Computed values

When tetragonal germanium dioxide ((001) in-plane biaxial strain of +2.4%) is calculated with PET-OMAD-S (machine-learned potential), the average volume per atom is 9.7 Å3/atom. As measured, unstrained GeO2 (P42/mnm) has a volume of 9.26 Å³/atom (diffraction). When Ta2TiSi6 in No. 21 (under uniaxial strain of -1% in the [010] direction) is calculated with PBE, the average volume per atom is 14.4 Å3/atom. When tungsten phosphide in No. 216 (at 10 GPa) is calculated with AM05, the average volume per atom is 18.3 Å3/atom. Measurements on WP (Pnma) at ambient pressure find a volume of 14.39 Å³/atom (diffraction). We ran PBEsol on Sn9Pb in No. 5 (at 4 GPa) and found that its average volume per atom is 25.6 Å3/atom. We ran r2SCAN on BaKI3 in No. 127 and found that its average volume per atom is 55.0 Å3/atom. We ran PET-OMat-S (machine-learned potential) on Fe3Mn in No. 166 ((11-20) in-plane biaxial strain of -1%) and found that its average volume per atom is 11.0 Å3/atom. When Sn2CoCu5 in No. 25 is calculated with MACE-MPA-0 (machine-learned potential), the average volume per atom is 14.1 Å3/atom. When Co3Nb4O12F2 in R-3m is calculated with PBE+U, the average volume per atom is 13.2 Å3/atom.